Simulation summary

Calculations on CoNbSi₂ (Pmmm) with DFT-r2SCAN yield an average volume per atom of 13 Å3/atom.
With DFT-PBEsol, we obtain for Rb₂HgBiF₆ (Fm3̄m) an average volume per atom of 21 Å3/atom.
With PBE+D3(BJ), we obtain for HfSSe (P2/m) an average volume per atom of 23 Å3/atom.
With DFT-PBE, we obtain for NbWO₄ (Pmn2₁) (ε_biax = +2.4% in the (001) plane) an average volume per atom of 12 Å3/atom.
Calculations on Cu₂Ga₂S₃Se (P1) (C2 ordering, 50% unlike pairs) with DFT-PBEsol yield an average volume per atom of 19 Å3/atom.
Calculations on Ti₂ZrWSi₄ (Pm) with DFT-PBE yield an average volume per atom of 15 Å3/atom.
Calculations on NbMo₂S₃Se₃ (P3m1) (ε_biax = +2.25% in the (0001) plane) with GFN1-xTB (tight binding) (remark: doubtful: it relaxed to a cell whose proportions differ from the given one's by over 8%) yield an average volume per atom of 19 Å3/atom.
Calculations on Li6O2ClBr (P4/mmm) (-1% biaxial strain in the (001) plane) with MACE-MPA-0 (machine-learned potential) yield an average volume per atom of 12 Å3/atom.
Calculations on CdHgZnTe3 (P1) (Cm order with 71% unlike pairs) with Stillinger-Weber (force field) yield an average volume per atom of 32 Å3/atom.
Calculations on PtNiAl3 (P3m1) (-1.6% uniaxial strain along [1-100]) with DFT-PBE yield an average volume per atom of 15 Å3/atom.
Calculations on Pb₄SnS₂Te₃ (C2/m) with PET-OMat-S (machine-learned potential) yield an average volume per atom of 32 Å3/atom.
Calculations on CsCl-type CsBr (at 1 GPa) with PET-OMAD-S (machine-learned potential) yield an average volume per atom of 36 Å3/atom.
Calculations on Co₃Ni₄Cu (P3m1) (ε_biax = -2% in the (101̄0) plane) with MACE-MPA-0 (machine-learned potential) yield an average volume per atom of 11 Å3/atom.
With SevenNet-0 (machine-learned potential), we obtain for NbMoN2 (P-6m2) (-1% biaxial strain in the (0001) plane) an average volume per atom of 11 Å3/atom.
Calculations on trigonal Te (P3121) with DFT (LDA) yield an average volume per atom of 31 Å3/atom. Experimentally, it has a volume of 33.77 Å³/atom (diffraction).
Calculations on Ge₃C (P6₃mc) with DFT-PBEsol yield an average volume per atom of 17 Å3/atom.
Calculations on Ag2Te (F-43m) (at 0.5 GPa) with PET-MAD-S 1.6 (machine-learned potential) yield an average volume per atom of 24 Å3/atom. As measured, Ag2Te (P21/c) at ambient pressure has a volume of 22.58 Å³/atom (295 K, diffraction).
Calculations on m-HfO₂ with DFT-PBE yield an average volume per atom of 12 Å3/atom. Measurements on it find a volume of 11.53 Å³/atom (diffraction).
Calculations on SeMoO₆ (P4/mmm) with DFT-PBE yield an average volume per atom of 13 Å3/atom.
Calculations on ordered Mg₀.₃₇₅Zn₀.₆₂₅O (Pm) with MACE-MPA-0+D3(BJ) (machine-learned potential) yield an average volume per atom of 13 Å3/atom.
Calculations on HfPdS₄ (P2/m) with vdW-DF-C09 yield an average volume per atom of 19 Å3/atom.
Calculations on PbZnSSe (R3m) with PET-MAD-S 1.6 (machine-learned potential) yield an average volume per atom of 28 Å3/atom.
With PBE+D3(BJ), we obtain for W₂Zr₂S₃Se₅ (P3m1) an average volume per atom of 21 Å3/atom.
With DFT-PBE, we obtain for D022 NbAl₃ an average volume per atom of 16 Å3/atom.